Simulation summary

According to LAK, osmium ditelluride (OsTe2) (Pa-3, #205) (single point on the r2SCAN geometry) has a computed smallest direct gap of 0.30 eV. Measurements on GdB6 (Pm-3m) find a Young's modulus of 209 GPa (polycrystal, 96.7% dense), a C11 of 467 GPa (single crystal, 200 K, ultrasonic) and a C12 of 51 GPa (single crystal, 200 K, ultrasonic). According to PBE0, gadolinium hexaboride (GdB6) (Pm-3m, #221) has an isotropic modulus of rigidity of 102 GPa, an E (polycrystalline average) of 258 GPa, a ν_iso of 0.265, an elastic stiffness c11 of 491 GPa, an elastic stiffness c12 of 29.0 GPa and an elastic stiffness c13 of 29.0 GPa. Measurements on NaBr (Fm-3m) find a longitudinal speed of sound of 3.284 km/s (298 K), a transverse speed of sound of 1.885 km/s (298 K) and a Debye temperature of 225 K (rocksalt, calorimetric, low-temperature limit). According to SCAN, rock-salt sodium bromide (Fm-3m, #225) has a compressional wave velocity vp of 3.57 km/s, a transverse sound velocity of 2.12 km/s and a θ_Debye of 235 K. In the lab, Na2S (Fm-3m) shows a C44 of 21.3 GPa (antifluorite). According to optB88-vdW, cubic sodium sulphide has an elastic stiffness c33 of 55.8 GPa, an elastic stiffness c44 of 18.4 GPa and an elastic stiffness c66 of 18.4 GPa. As measured, BiSeI (Pnma) has a smallest direct gap of 1.39 eV (film, room-temperature photoluminescence peak). At the hybrid DFT (HSE06) level, BiSeI (Pnma) (on the r2SCAN+rVV10 structure) (remark: it relaxed far from the starting structure) shows a computed smallest direct gap of 2.20 eV. According to hybrid DFT (HSE06), Pb3Bi(PO4)3 (Cc, #9) (single point on the r2SCAN geometry) has a computed band-gap energy of 5.08 eV. Experimentally, Cs2CdGe3Se8 (P212121) has a = 7.705, b = 12.682, c = 17.821 Å (293 K, diffraction, on the paper's own axes). According to SCAN, Cs2CdGe3Se8 (P212121, #19) has a unit cell dimension a of 7.774 Å, a b of 12.996 Å and a lattice constant c of 18.002 Å. At the DFT-PBE level, cubic Laves phase HfCo2 shows a spin magnetic moment μS on the hafnium atom of 0.12 μB and a spin magnetic moment μS on the cobalt atom of 0.76 μB. According to r2SCAN0, Ga2Sn2S5 (Pna21) (on the r2SCAN structure) has a computed smallest direct gap of 3.22 eV. At the DFT (r2SCAN) level, boron suboxide (B6O) (R-3m, #166) shows an elastic stiffness c33 of 482 GPa, an elastic stiffness c44 of 188 GPa and an elastic stiffness c66 of 245 GPa. When NaInSe2 (R-3m) is measured, the volume is 23.79 Å³/atom (diffraction). At the r2SCANh level, NaInSe2 (R-3m, #166) shows a cell volume per atom of 23.9 Å3/atom. As measured, YPO4 (I41/amd) has a highest zone-centre phonon of 1058 cm⁻¹ (Raman). According to PET-OMAD, harmonic, on a structure that the potential relaxed and DFT didn't, xenotime yttrium orthophosphate (I41/amd, #141) (remark: without LO-TO splitting) has a highest phonon wavenumber at q = 0 (without LO–TO splitting) of 1028 1/cm.